| compound | space group | case | measured | functional | result |
|---|---|---|---|---|---|
| Ba2HFI2 | No. 115 | - | - | r2SCAN | lattice constant a 4.711 Å; c 7.890 Å; mass per unit volume 5.200 g cm⁻³; mean NN distance 2.997 Å; min. F–1NN distance 2.705 Å; longest center-to-vertex distance in the F coordination polyhedron 2.705 Å |
| NiAs-type PtSn | - | +0.75% biaxial strain in the (0001) plane | unstrained PtSn (B8_1, P63/mmc): band gap 0 eV (a metal, no gap) | HSE06 | theoretical band gap 0.00 eV |
| monoclinic zirconium(IV) oxide | - | at 5 GPa | ZrO2 (P21/c) at ambient pressure: band gap 5.5 eV | TM | theoretical band gap 4.12 eV |
| IrSi2 | Fm-3m | - | - | revTPSS | atomic volume 15.2 Å³/atom |